Benchmark for C6H13O3PSe (Cc)

Volume
- experiment: 10.21 Å³/atom (150 K, diffraction)
- calculated, r2SCAN+rVV10: 9.78 Å³/atom